{"formula": "Bi1 Na1 O6 Zr2", "sg": "P4/mmm", "xc": "GGA-PBEsol", "remark": "doubtful", "hole mass (harmonic mean over directions) [m_e]": 1.645}
{"formula": "As2 Ga3 P1", "sg": "P3m1", "xc": "GW (G0W0@PBE)", "calculated smallest direct gap [eV]": 0.953}
{"formula": "As1 In5 P4", "sg": "R3m", "case": "biaxial ε_∥ = +3%, (0001) plane", "xc": "GGA-PBE", "strain normal to the (0001) plane [%]": -1.569}
{"formula": "MoSn2S2Se4", "sg": "P-3m1", "case": "at 1.5 GPa", "xc": "rev-vdW-DF2", "density of states within about 0.2 eV of the Fermi level [states/eV per atom]": 0.223}
{"formula": "B2 C2 In1 Na1", "sg": "P-3m1", "xc": "PET-OMat-S (machine-learned potential)", "formation energy [eV/atom]": 0.18}
{"formula": "Co4 Dy7 Ge12 In1", "sg": "P4/m", "xc": "GGA-PBE", "volume [Å³/atom]": 18.9, "observed": "volume 18.66 Å³/atom (293 K, diffraction)"}
{"formula": "Pt1 S2", "sg": "Pnnm", "xc": "MACE-MPA-0 (machine-learned potential)", "remark": "doubtful: it relaxed to a cell whose proportions differ from the given one's by over 8%", "formation energy [eV/atom]": -0.18, "observed": "Pt1 S2 (P-3m1): formation enthalpy -26.64 kcal/mol (298 K)"}
{"formula": "Zr2HfSnTe8", "sg": "P2/m", "xc": "MACE-MPA-0 (machine-learned potential)", "volume [Å³/atom]": 35.0}
{"formula": "Ge1 N8 Si5", "sg": "Pm", "case": "biaxial ε_∥ = +0.8%, (010) plane", "xc": "LDA", "mean electron effective mass [m_e]": 0.79}
{"formula": "Al2 Ga1 In1 Sb4", "sg": "P3m1", "case": "biaxial ε_∥ = -1%, (0001) plane", "xc": "PET-MAD-S 1.6 (machine-learned potential)", "lowest optical phonon at the zone centre (negative if imaginary) [cm⁻¹]": 32.42}
{"formula": "GeBi3SbTe7", "sg": "P3m1", "case": "+2.4% uniaxial strain along [11-20]", "xc": "rev-vdW-DF2", "volume [Å³/atom]": 33.2}
{"formula": "Ga1 K1 Zn2", "sg": "F-43m", "xc": "rVV10", "volume [Å³/atom]": 23.1}